formula, space group, method, mean atomic volume [Å³ per atom], measured
Ge2Si3C3Sn2, R3m, PET-OMAD-S (machine-learned potential), 17, -
SiO2, Pna21, DFT (PBE), 15, SiO2 (P3221): volume 12.54 Å³/atom (diffraction)
GaInSSe, R3m, DFT-LDA, 24, -
wurtzite HgSe, P63mc, PET-MAD-S 1.6 (machine-learned potential), 30, HgSe (F-43m): volume 28.07 Å³/atom (diffraction)
Si4GeC3, P-43m, DFT (PBEsol), 13, -
Ga5InTe6, Cm, r2SCAN+D3(BJ), 31, -
CoCuAl, I4mm, PET-OMat-S (machine-learned potential), 12, -
Cd3ZnS2Te2, Cmm2, Stillinger-Weber (force field), 28, -